## InBNAs (R3m, #160)
PBE+D3(BJ) results
density of states within about 0.2 eV of the Fermi level: 0.036 states/eV per atom

## KCuNbN<sub>2</sub> (P-4m2, #115), +1.6% biaxial strain in the (100) plane
DFT (LDA) results
volume: 16 Å³ per atom

## KLiTaNbO<sub>6</sub> (R3, #146)
revPBE results
remark: doubtful
volume: 13 Å³ per atom

## InAlS<sub>3</sub> (Cm, #8), -3% uniaxial strain along [010]
GW (G₀W₀@PBE) results
calculated band gap: 1.7 eV

## NaTlIn<sub>2</sub>C<sub>2</sub> (P-6m2, #187)
DFT (PBEsol) results
volume: 20 Å³ per atom

## GdCuPb (P6<sub>3</sub>/mmc, #194)
DFT (PBEsol) results
largest spin moment on one atom: 6.963 μB

## Ni<sub>2</sub>AgSn (Fm-3m, #225)
DFT (PBE) results
elastic constant C44: 68.03 GPa
Poisson's ratio (Hill average): 0.396

## Cs2PdI6 (Fm-3m)
B3LYP results
calculated smallest direct gap: 0.980 eV

## In<sub>2</sub>NbSbO<sub>8</sub> (Cm, #8)
optB88-vdW results
calculated band gap: 1.9 eV

## GeGa<sub>2</sub>Te<sub>4</sub> (R3m, #160)
r²SCAN+rVV10 results
volume: 27 Å³ per atom

## Ga<sub>2</sub>TeSe (P3m1, #156), +1.6% biaxial strain in the (0001) plane
HSE06@PBE results
calculated band gap: 0.6 eV
experiment: GaTe0.5Se0.5 (alloy, monoclinic, C2/m): band gap = 1.8 eV (nanostructure, photoluminescence)

## NaLaHf<sub>2</sub>O<sub>6</sub> (I-42m, #121)
BLYP results
formation energy: -3.5 eV per atom

## TaNbO<sub>5</sub> (P2<sub>1</sub>/m, #11), -0.8% biaxial strain in the (001) plane
DFT (PBE) results
mean electron effective mass: 0.60 electron masses

## Ir<sub>4</sub>CoCu<sub>4</sub>Al<sub>7</sub> (Cmm2, #35), -1.5% biaxial strain in the (100) plane
DFT (LDA) results
longest distance from Al to its first shell of neighbours: 3.125 Å
strain normal to the (100) plane: 1.215 %

## CuCo<sub>7</sub> (P4/mmm, #123)
MACE-MPA-0 (machine-learned potential) results
formation energy: 0.0 eV per atom

## GeSi<sub>3</sub> (C2/m, #12), at 1 GPa
DFT (r2SCAN) results
longest distance from Ge to its first shell of neighbours: 2.431 Å
change in volume: -1.066 %

## Ta3VO10 (Pm), -2% uniaxial strain along [010]
DFT (PBE) results
lattice constant a: 3.936 Å
lattice constant b: 3.741 Å
lattice constant c: 12.96 Å
density: 6.561 g/cm³
mean distance to the nearest neighbour: 1.850 Å
shortest distance from O to its first shell of neighbours: 1.608 Å

## CrSi<sub>2</sub> (Fm-3m, #225)
r²SCAN+rVV10 results
net magnetic moment: 1.0 μB per atom

## K<sub>4</sub>AgAuSbAs (Cm, #8), -0.75% biaxial strain in the (001) plane
DFT (PBEsol) results
longest distance from Ag to its first shell of neighbours: 2.662 Å
strain normal to the (001) plane: 0.700 %

## BiSbSe2Te (R3m), -2% uniaxial strain along [1-100]
HSE06@PBE results
remark: doubtful: the gap is so narrow that the bands may be crossed or inverted
calculated band gap: 0.1 eV
experiment: unstrained BiSbSe2Te (phase not stated): band gap = 0.3 eV (single crystal, approximate, bulk gap of topological insulator)

## WS3 (P4/nmm)
DFT (PBE) results
energy relative to the P6/mmm structure: -47.64 meV/atom

## realgar (AsS) (P21/c)
DFT (LDA) results
mean electron effective mass: 0.79 electron masses

## ZrGa<sub>3</sub> (I4/mmm, #139)
DFT (PBEsol) results
lattice constant a: 3.864 Å
lattice constant c: 9.031 Å
density: 7.398 g/cm³
mean distance to the nearest neighbour: 2.732 Å
experiment: a = 3.971, c = 8.729 Å (diffraction)

## AlGaAs2 (Cm)
DFT (PBEsol) results
formation energy: -0.4 eV per atom

## Ir<sub>4</sub>Cd (R-3m, #166), +1.5% biaxial strain in the (0001) plane, other dimensions held
LAK results
calculated band gap: 0.0 eV

## Mn<sub>6</sub>TaPtN<sub>2</sub> (P4/mmm, #123)
DFT (PBE) results
remark: doubtful
density: 10.62 g/cm³
mean distance to the nearest neighbour: 2.074 Å
lattice constant a: 3.798 Å
lattice constant c: 7.952 Å
mean distance from the Ta site to its 12 nearest neighbours: 2.674 Å

## NbWMo<sub>2</sub>Se<sub>8</sub> (P3m1, #156), -2% biaxial strain in the (0001) plane
GFN1-xTB (tight binding) results
calculated band gap: 0.0 eV

## Lu<sub>4</sub>O<sub>3</sub>S<sub>3</sub> (Cm, #8)
DFT (PBE) results
remark: doubtful
hole mass (harmonic mean over directions): 0.873 m_e

## La<sub>2</sub>ScFeO<sub>6</sub> (P4/mmm, #123)
DFT (PBEsol) results
density of states within about 0.2 eV of the Fermi level: 0.397 states/eV per atom
spin polarisation near the Fermi level: -77.85 %
largest spin moment on one atom: 2.109 μB

## BiSb<sub>3</sub>Se<sub>3</sub>Te<sub>3</sub>, nanosheet, +2.4% biaxial strain in its plane
DFT (PBEsol) results
remark: doubtful
electron affinity: 4.8 eV

## Al<sub>3</sub>PAs<sub>2</sub> (P3m1, #156), +2.4% biaxial strain in the (0001) plane
DFT (PBEsol) results
remark: without LO-TO splitting
highest zone-center phonon frequency: 418 cm⁻¹

## cubic CaTiO<sub>3</sub> (Pm-3m, #221), at 2.5 GPa
DFT (PBEsol) results
calculated band gap: 1.9 eV
experiment: CaTiO3 (perovskite, Pnma) at ambient pressure: band gap = 3.49 eV (commercial sample)